hexagonal Hg<sub>2</sub>SSe (#186); PET-OMAD-S (machine-learned potential); volume per atom: 27 Å^3/atom
double perovskite La<sub>2</sub>MgGeO<sub>6</sub>; MS-PBEl; volume per atom: 12 Å^3/atom
tetragonal FePb<sub>2</sub>O<sub>2</sub>F<sub>2</sub> (#139); WC; D(E) averaged from about 0.2 eV below to about 0.2 eV above E<sub>F</sub>: 0.308 states/eV per atom; spin polarization around the Fermi energy: -76.10 %; largest local spin magnetic moment μ<sub>spin</sub>: 3.035 μB
cubic GaRe<sub>3</sub> (#225), at the lattice parameters of Mn<sub>3</sub>Ga; HISS (remark: without LO-TO splitting); maximum zone-center phonon frequency (no LO-TO splitting): 143 cm-1
tetragonal GeSi<sub>2</sub> (#141); WC (remark: doubtful: it includes the strain energy of another functional's geometry); E<sub>f</sub>: 0.0 eV per atom
orthorhombic ZnHg<sub>3</sub>S<sub>2</sub>Te<sub>2</sub> (#25); GGA-PBEsol; shear modulus (VRH average): 16.02 GPa; VRH Young's modulus: 43.61 GPa; VRH Poisson's ratio: 0.361; polycrystalline longitudinal sound velocity: 3.175 km s⁻¹; transverse sound velocity v<sub>t</sub> of the polycrystalline aggregate: 1.480 km s⁻¹; elastic Debye temperature θ<sub>D</sub>: 163.4 K
RbCl2 (C2/m), on the lattice of CsCl2; BEEF-vdW (remark: without LO-TO splitting); maximum zone-center phonon frequency (no LO-TO splitting): 334 cm-1
monoclinic CuIr<sub>2</sub>Ba (#8); GGA-PBEsol; D(E) averaged from about 0.4 eV below to about 0.4 eV above E<sub>F</sub>: 0.835 states/eV per atom
monoclinic HgCdMgSe<sub>3</sub> (#8); GGA-PBEsol; hole eff. mass (directional harmonic avg.): 0.190 mₑ; shear modulus (VRH average): 14.71 GPa; VRH Young's modulus: 40.18 GPa; VRH Poisson's ratio: 0.366; polycrystalline longitudinal sound velocity: 3.476 km s⁻¹
WV2TaC4 (R3m); PBEsol+DMFT; largest local d moment surviving at long times in the paramagnet: 0.143 μB; largest instantaneous d-electron local moment: 1.753 μB; mass enhancement factor: 1.140
tetragonal AuPdZr<sub>4</sub> (#123); HSE; volume per atom: 21 Å^3/atom
triclinic PbCuAsO<sub>4</sub> (#2); DD-r²SCANH; theoretical E<sub>g</sub> (direct): 4.218 eV
rhombohedral ScCsSe<sub>2</sub> (#160); N12; E<sub>f</sub>: -1.4 eV per atom
trigonal CoFe<sub>2</sub> (#164), (0001) plane strained biaxially by -1.5%; HSE; D(E) averaged from about 0.2 eV below to about 0.2 eV above E<sub>F</sub>: 0.251 states/eV per atom; spin polarization around the Fermi energy: -18.25 %; largest local spin magnetic moment μ<sub>spin</sub>: 3.173 μB; E(ε) − E(0): 5.773 meV per atom; direction-averaged in-plane stress σ<sub>ip</sub> (positive for tension): -5.477 GPa
rhombohedral Bi<sub>2</sub>Au<sub>3</sub>NaKCs (#160); TASK (remark: doubtful); hole eff. mass (directional harmonic avg.): 0.381 mₑ
monoclinic ScIn<sub>2</sub>BiTe<sub>6</sub> (#8); HSE06+D3(BJ); electron effective mass m*: 0.20 mₑ
cubic Rh<sub>4</sub>YCa (#216); r²SCAN; D(E) averaged from about 0.4 eV below to about 0.4 eV above E<sub>F</sub>: 0.790 states/eV per atom; highest Γ-point phonon frequency of the simulation cell: 262.0 cm-1
cubic Rb<sub>2</sub>SeI<sub>6</sub> (#225); HSE; density ρ: 4.348 g/cc; mean distance to the closest neighbouring atom: 3.081 Å; unit cell dimension a: 11.56 Å; mean first-shell distance at the I site: 2.794 Å
V5Ga (Cmmm); optB88-vdW; volume per atom: 13 Å^3/atom
zincblende cadmium sulfide; DFT-LDA; volume per atom: 24 Å^3/atom [experiment: volume 24.81 Å³/atom (diffraction)]
D019 GaFe<sub>3</sub>, (10-10) plane strained biaxially by -1.6%; GGA-PBEsol; volume per atom: 11 Å^3/atom [experiment: unstrained GaFe3 (Pm-3m): volume 12.45 Å³/atom (diffraction)]
tetragonal GaIrMn (#107); PET-OMat-S (machine-learned potential) (remark: not the ground state); E<sub>f</sub>: -0.2 eV per atom
trigonal Zn<sub>3</sub>CdMg<sub>2</sub>O<sub>6</sub> (#156); GGA-PBEsol; hole eff. mass (directional harmonic avg.): 1.125 mₑ; shear modulus (VRH average): 72.30 GPa; VRH Young's modulus: 189.7 GPa; elastic stiffness coefficient c<sub>11</sub>: 274.0 GPa; elastic stiffness coefficient c<sub>12</sub>: 118.1 GPa
ZrAuCd4 (P6/mmm); HSE; volume per atom: 21 Å^3/atom